DFT (PBEsol) gives MgSbSe₂I (space group C2/m, no. 12) an atomic volume of 26.8 Å³/atom.

r2SCAN+D3(BJ) gives PtTa₂Te₆ (space group C2/m, no. 12) (pressure: 1 GPa) an atomic volume of 26.4 Å³/atom.

PET-OMAD-S (machine-learned potential) predicts that Fe₄Sb₄Se₃S (space group P1, no. 1) (pressure: 5 GPa) has an atomic volume of 16.5 Å³/atom.

Experimentally, VRu (Pm-3m) has a volume of 13.37 Å³/atom (diffraction). r2SCAN meta-GGA gives B2 VRu (space group Pm-3m) (started as CsCl type) an atomic volume of 13.4 Å³/atom.

SevenNet-l3i5 (machine-learned potential) predicts that CoGaAl (space group P4₂/mmc, no. 131) has an atomic volume of 14.8 Å³/atom.

In the lab, SnO (P4/nmm) at ambient pressure shows a volume of 18.13 Å³/atom (296 K, diffraction). PET-OMat-S+D3(BJ) (machine-learned potential) predicts that tin monoxide (space group Cmce, no. 64) (pressure: 6 GPa) (remark: doubtful: it relaxed to a cell whose proportions differ from the given one's by over 8%) has an atomic volume of 14.9 Å³/atom.

r2SCAN meta-GGA predicts that RhNi2Cu2Al5 (space group P4mm) (+0.5% biaxial strain in the (001) plane) has an atomic volume of 12.6 Å³/atom.

DFT (PBEsol) predicts that Cs₂NiRhS₄ (space group P2/c, no. 13) has an atomic volume of 21.2 Å³/atom.

PET-MAD-S 1.6 (machine-learned potential) gives Pd₄Ag₅ (space group Immm, no. 71) ((100) in-plane biaxial strain of -1.5%) an atomic volume of 16.0 Å³/atom.

PET-OMat-S (machine-learned potential) gives Sn₃Pb₃S₂Te₄ (space group Pm, no. 6) (uniaxial strain ε = +1% along [100]) an atomic volume of 32.0 Å³/atom.

SevenNet-l3i5 (machine-learned potential) gives Hf₂InTe₄ (space group P2/m, no. 10) (uniaxial strain ε = +1% along [010]) an atomic volume of 34.9 Å³/atom.

HSE06 hybrid DFT predicts that Ti₆NiIn (space group Pm3̄, no. 200) (pressure: 1.5 GPa) has an atomic volume of 16.1 Å³/atom.